First-principles data

Crystal	Space group	Case	Theory	Remark	Result	measured
W3S5Te	Cm	2D sheet, 1 layer thick	HSE06@PBE	doubtful	ionization energy 5.26 eV	-
TaWMo (11-20)	P3m1	9.1 Å thick film	PBE	-	E_vac − E_F 4.59 eV	-
C15 Laves phase BaPd2	Fd-3m	-	PBEsol	-	average DOS within approximately ±0.4 eV of the Fermi level 0.296 states/eV per atom	-
fcc Au (001)	-	6.2 Å thick film	rSCAN	doubtful: it includes the strain energy of another functional's geometry	E_surf 1.06 J/m^2	Au (fcc, Fm-3m): mean surface energy = 1.4 J/m²
Ga3As2Sb	Imm2	-	HSE06@PBE	-	calculated minimum vertical band gap 0.799 eV	-
CrMnB8	C2/m	-	PBEsol	doubtful: it includes the strain energy of another functional's geometry	ΔE_f -0.32 eV per atom	-
Hf3Ge2	P4/mbm	neutral interstitial Hf (Hf_i), Ge-rich environment, 40 atoms per supercell	PBE	doubtful: it includes the strain energy of another functional's geometry	formation energy E_f 6.10 eV	-
alpha-Ga2O3 (0001)	R-3c	4.5 Å thick film	PBEsol	-	ionization energy 6.21 eV	-
TaNbP2	Cm	neutral H interstitial, 36-atom cell	r2SCAN	-	average DOS within approximately ±0.4 eV of the Fermi level 0.199 states/eV per atom	-
GeSiN2O	Cc	-	MACE-MPA-0+D3(BJ) (machine-learned potential)	-	average volume per atom 12.9 A^3/atom	-
InAlAsSb (11-20)	P3m1	13.0 Å thick film	r2SCAN	-	E_surf 0.53 J/m^2	-
La2SbF2Cl	P4mm	neutral F vacancy defect (Vac_F), 24-atom supercell	PBE	-	calculated E_gap (HOMO-LUMO) 0.111 eV	-
Ti2NbRu4Al	R-3m	Pb atom occupying an Al lattice site (Pb_Al), 1 of 4 replaced	PBE	-	lattice parameter a 4.388 angstrom; cell length c 21.57 angstrom; avg. dopant–NN distance (14 neighbors) 2.907 angstrom; relative change in volume per atom 1.802 %	-
Ga3P2As (010)	Imm2	17.5 Å thick film	PBEsol	-	E_surf 0.88 J/m^2	-
ordered In0.25Ga0.75Se	P2_1/m	2D sheet, N = 2 layers	HSE06@PBE	-	E_vac − E_CBM 3.91 eV	-
NbSSe	R3m	2D sheet, 1 layer thick	MS2	doubtful: it includes the strain energy of another functional's geometry	ΔE_f -1.01 eV per atom	-
Bi2O2S (100)	I4/mmm	7.6 Å thick film	PBE+D3(BJ)	-	ionization energy 4.91 eV	-
chalcopyrite AgInSe2	I-42d	(110) surface, 8.8 Å film	PBE	-	E_vac − E_CBM 4.58 eV	-
ferroelectric LiNbO3	R3c	-	PBE	-	lattice parameter a 5.190 angstrom; cell length c 14.02 angstrom; density 4.506 g/cm^3; avg. NN distance r_NN 1.924 angstrom; min. internuclear distance 1.884 angstrom	a = 5.151, c = 13.874 Å (293 K, diffraction), density = 4.64 g/cm³ (trigonal 3m, single crystal)
tiemannite (HgSe)	-	-	AM05	doubtful	Hill-averaged shear modulus G_H 11.64 GPa; VRH-averaged elastic modulus E 32.42 GPa; elastic modulus C11 58.28 GPa; elastic modulus C12 46.53 GPa; elastic modulus C44 18.34 GPa; ν (Hill average) 0.393	shear modulus = 14.8 GPa (isotropic average of measured elastic constants), C11 = 59.5 GPa (300 K, 10 MHz ultrasonic pulse-echo), C12 = 43.1 GPa (single crystal, 298 K), C44 = 22 GPa (at 300 K, by pulse-echo sound-velocity measurements), Poisson's ratio = 0.361 (isotropic average of measured elastic constants)
Sn2GePb (11-20)	P3m1	9.2 Å thick film	LDA	-	average DOS within approximately ±0.2 eV of the Fermi level 0.371 states/eV per atom	-
ordered Sn0.25Ge0.75	Fmm2	-	PW91	-	average volume per atom 28.7 A^3/atom	-
Li2AgCl3	Immm	(010) surface, 13.1 Å film	PW91	-	calculated VBM–CBM gap 2.89 eV	-
ScCoSi	Pnma	(010) surface, 3.9 Å film	LDA	-	E_surf 2.24 J/m^2	-
Si	I4_1/amd	Sb at a substitutional site (Sb_Si), -0.8% (001) epitaxial strain, dopant fraction 1/32	PBEsol	-	lattice parameter a 3.822 angstrom; cell length c 5.518 angstrom; avg. dopant–NN distance (4 neighbors) 2.565 angstrom; relative change in volume per atom 1.085 %	-
InScN2	P3m1	neutral In vacancy, 36-atom cell, from the pure elements	PBEsol	-	formation energy E_f 6.73 eV	-
TeSeO6	C2	2D sheet, N = 2 layers	r2SCAN+D3(BJ)	-	E_vac − E_CBM 6.54 eV	-
Y2ClF	R3m	-	PBEsol	-	average DOS within approximately ±0.2 eV of the Fermi level 1.697 states/eV per atom; average Fermi velocity 1.258 10⁵ m/s	-
Sn2GeSi	R3m	-	r2SCAN+D3(BJ)	doubtful: the gap is so narrow that the bands may be inverted	orientationally averaged effective hole mass (harmonic average) 0.043 m_0	-
ZnSnO3	C2/m	-	MACE-MPA-0+D3(BJ) (machine-learned potential)	-	ΔE_f -1.75 eV per atom	-
PtNiGe2	Pmn21	-	PBEsol	-	lattice parameter a 3.598 angstrom; lattice parameter b 5.510 angstrom; cell length c 5.960 angstrom; density 11.22 g/cm^3; avg. NN distance r_NN 2.418 angstrom; min. internuclear distance 2.409 angstrom	-
CsCl	-	(001) film, about 14 Å thick, with Ag for the outermost Cs	PBEsol	-	E_vac − E_CBM 4.90 eV	-